First-principles data

Compound & Space group & Case & experimental value & Method & Remark & Result \\
\hline
K2NiF4-type Ca2SiO4 & - & Au atom occupying a Ca lattice site, 1 in 10 & - & HSE06 & - & calculated largest spacing between adjacent energy levels near the Fermi level 2.840 eV; calculated HOMO-LUMO energy gap ΔE_HL 1.119 eV; M_tot per cell 1 μB; highest spin magnetic moment among all atomic sites 0.489 μB \\
ilmenite-type MgGeO3 & - & S atom occupying an O lattice site, 1 in 24 & undoped MgGeO3 (Pbca): optical gap = 5.68 eV (polycrystal, 295 K, diffuse reflectance) & LDA & - & calculated largest spacing between adjacent energy levels near the Fermi level 2.971 eV; calculated HOMO-LUMO energy gap ΔE_HL 2.971 eV \\
stannite CdCu2SiTe4 & - & Cl atom occupying a Te lattice site, 1 in 16 & - & HSE06 & - & calculated largest spacing between adjacent energy levels near the Fermi level 0.812 eV; calculated HOMO-LUMO energy gap ΔE_HL 0.812 eV; M_tot per cell 1 μB; highest spin magnetic moment among all atomic sites 0.316 μB \\
TiSn2O4 & P4_2/mbc, no. 135 & As atom occupying an O lattice site (next to 1 Sn and 2 Ti), 1 in 16 & TiSn2O4 (P42/mbc): optical gap = 1.5 eV (roughly, the onset of the photovoltage, at an unstated temperature, by surface photovoltage spectroscopy, on a powder) & v2-sregTM & doubtful: the moment doesn't fit the electron count, so bands are partly filled on this k-mesh & calculated largest spacing between adjacent energy levels near the Fermi level 0.254 eV; calculated HOMO-LUMO energy gap ΔE_HL 0.000 eV \\
CdCsCl2Br & P4/mmm, no. 123 & Se atom occupying a Cl lattice site, 1 in 12 & - & WC & - & calculated largest spacing between adjacent energy levels near the Fermi level 0.605 eV; calculated HOMO-LUMO energy gap ΔE_HL 0.329 eV \\
CdZnSe2 & C2 & neutral Zn interstitial, 36-atom cell & undoped CdZnSe2 (alloy, F-43m): band gap = 2.1 eV (experimental value quoted from Adachi's 2009 compilation) & HSE06 & - & calculated largest spacing between adjacent energy levels near the Fermi level 0.704 eV; calculated HOMO-LUMO energy gap ΔE_HL 0.327 eV \\
alpha-Si3N4 & P31c, no. 159 & - & optical gap = 5.6 eV (powder, diffuse reflectance edge) & HISS & - & calculated largest spacing between adjacent energy levels near the Fermi level 7.002 eV; calculated HOMO-LUMO energy gap ΔE_HL 7.002 eV \\
SiO2 & Pnnm, no. 58 & - & SiO2 (α-quartz, P3121): band gap = 8.9 eV & HSE06 & - & calculated largest spacing between adjacent energy levels near the Fermi level 7.377 eV; calculated HOMO-LUMO energy gap ΔE_HL 7.377 eV \\
CaGeO3 perovskite & Pnma & - & - & mTASK & - & calculated largest spacing between adjacent energy levels near the Fermi level 3.609 eV; calculated HOMO-LUMO energy gap ΔE_HL 3.609 eV \\
Sn4Sc4Mg4PN11 & P1, no. 1 & middle pair & - & HSE06 & doubtful: the cells may differ in a second way, such as a distortion that only some of them made, so their differences needn't come from the stated change & calculated largest spacing between adjacent energy levels near the Fermi level 2.867 eV; calculated HOMO-LUMO energy gap ΔE_HL 2.867 eV \\
h-InYO3 & - & Lu atom occupying an Y lattice site (site 2 of 2), 1 in 6 & undoped InYO3 (P63cm): band gap = 3.8 eV (powder, diffuse reflectance edge) & HSE06 & - & calculated largest spacing between adjacent energy levels near the Fermi level 3.524 eV; calculated HOMO-LUMO energy gap ΔE_HL 3.524 eV \\
ordered In0.875Al0.125P0.875As0.125 & Pm, no. 6 & neutral vacancy on the In sublattice (site 4 of 7), 32-atom cell & - & HSE06 & - & calculated largest spacing between adjacent energy levels near the Fermi level 0.260 eV; calculated HOMO-LUMO energy gap ΔE_HL 0.000 eV \\